DFT results

In(NH<sub>3</sub>)<sub>2</sub>F<sub>3</sub> (No. 12)
functional: HSE06+D3
volume per atom: 9.5 Å3/atom

PaRh3Be (Pm-3m)
functional: r2SCAN
volume per atom: 15.1 Å3/atom

LaNi<sub>2</sub>H<sub>5</sub> (No. 35)
functional: r2SCAN
volume per atom: 9.4 Å3/atom

Al<sub>4</sub>SnS<sub>4</sub> (No. 205)
functional: r2SCAN
volume per atom: 22.7 Å3/atom

Mg<sub>5</sub>Hg<sub>4</sub>Sb (No. 123)
functional: PBEsol
volume per atom: 21.0 Å3/atom

Ba<sub>3</sub>Mg<sub>4</sub>Ge<sub>4</sub> (No. 139)
functional: r2SCAN
volume per atom: 26.9 Å3/atom

BeThO<sub>3</sub> (No. 4)
functional: r2SCAN+rVV10
volume per atom: 12.4 Å3/atom

TiTa6W (P4/mmm)
functional: r2SCAN+rVV10
volume per atom: 17.4 Å3/atom

AsPTe<sub>2</sub>I<sub>2</sub> (No. 156)
functional: optB86b-vdW
volume per atom: 30.6 Å3/atom

BaSr<sub>2</sub>Bi<sub>4</sub>I<sub>2</sub> (No. 139)
functional: rev-vdW-DF2
volume per atom: 37.1 Å3/atom

WO<sub>3</sub>N<sub>2</sub>H<sub>4</sub> (No. 154)
functional: r2SCAN+rVV10
volume per atom: 8.8 Å3/atom
experimental value: volume 8.96 Å³/atom (100 K, diffraction)

LuMgIn<sub>2</sub> (No. 123)
functional: r2SCAN
volume per atom: 22.9 Å3/atom